First-principles data

PBEsol run on Cs2NaLaCl6 (cesium sodium lanthanum chloride) (space group P4/mmm), under 6 GPa pressure finished: cell volume per atom = 27.3 Å3/atom
PBE run on Co3S4 (tricobalt tetrasulfide) (space group Fd-3m), (110)-plane biaxial strain: -0.75% finished: cell volume per atom = 14.2 Å3/atom [experiment: unstrained Co3S4 (Fd-3m): volume 14.84 Å³/atom (diffraction)]
revTPSS run on PbRbI2Br (space group Pmmm), under 3 GPa pressure finished: cell volume per atom = 38.9 Å3/atom
PBEsol run on ordered Ga1.5Al0.5NP (space group P3m1) finished: cell volume per atom = 15.3 Å3/atom
PET-OMat-S (machine-learned potential) run on CsCl-type FeCo, (001)-plane biaxial strain: -3.6% finished: cell volume per atom = 11.2 Å3/atom [experiment: unstrained FeCo (Pm-3m): volume 11.66 Å³/atom (diffraction)]
PET-MAD-S 1.6 (machine-learned potential) run on BeSiAs2 (space group R3m) finished: cell volume per atom = 19.0 Å3/atom
MACE-MPA-0+D3(BJ) (machine-learned potential) run on ScGa3O6 (space group R-3), R-3 atomic arrangement with 50% mixed pairs finished: cell volume per atom = 10.3 Å3/atom
PBEsol run on SnZr3Ba4O12 (space group P4/mmm), (001)-plane biaxial strain: +1% finished: cell volume per atom = 14.7 Å3/atom
PBEsol+D3 run on CdZnTe2 (space group R3m) finished: cell volume per atom = 30.6 Å3/atom
LDA run on TaTe2 (tantalum ditelluride) (space group R-3m) finished: cell volume per atom = 25.2 Å3/atom [experiment: TaTe2 (C2/m): volume 26.32 Å³/atom (diffraction)]
PBEsol run on Fe2BaS3 (space group Cmcm) finished: cell volume per atom = 19.0 Å3/atom [experiment: volume 21.70 Å³/atom (diffraction)]
PBE run on TiSiC2 (space group Cm), (001)-plane biaxial strain: +1.6% finished: cell volume per atom = 12.1 Å3/atom
PBEsol run on AgW (space group Cmmm) finished: cell volume per atom = 16.1 Å3/atom
MACE-MPA-0 (machine-learned potential) run on HfSi3C4 (space group P-4m2) finished: cell volume per atom = 11.8 Å3/atom
PBEsol run on Co6RuFeSi8 (space group R3) finished: cell volume per atom = 10.9 Å3/atom
r2SCAN+rVV10 run on Ga6PAs2Sb3 (space group Pm), uniaxially strained by +1.5% along [001] finished: cell volume per atom = 25.2 Å3/atom
PBE+U run on Sn2ZrTiO6 (space group P4mm) finished: cell volume per atom = 14.3 Å3/atom
rSCAN run on WGe (space group P-6m2) finished: cell volume per atom = 15.9 Å3/atom
MACE-MPA-0 (machine-learned potential) run on ordered Al0.5Ga0.5F3 (space group R-3), (0001)-plane biaxial strain: +2.25% finished: cell volume per atom = 12.4 Å3/atom
PBEsol run on Sr2NaSiI (space group P4mm), uniaxially strained by +1% along [001] finished: cell volume per atom = 42.4 Å3/atom
r2SCAN+rVV10 run on NbBiPb2O6 (space group Amm2) finished: cell volume per atom = 16.5 Å3/atom
PBE+D3(BJ) run on ReMo3S8 (space group P-6m2), uniaxially strained by -4.5% along [1-100] finished: cell volume per atom = 16.7 Å3/atom
PBEsol run on ordered Hf0.75Ti0.25O2 (space group Amm2) finished: cell volume per atom = 10.5 Å3/atom
PBE+D3(BJ) run on ordered Sn0.75Si0.25O2 (space group Cmmm), (100)-plane biaxial strain: +3% finished: cell volume per atom = 11.9 Å3/atom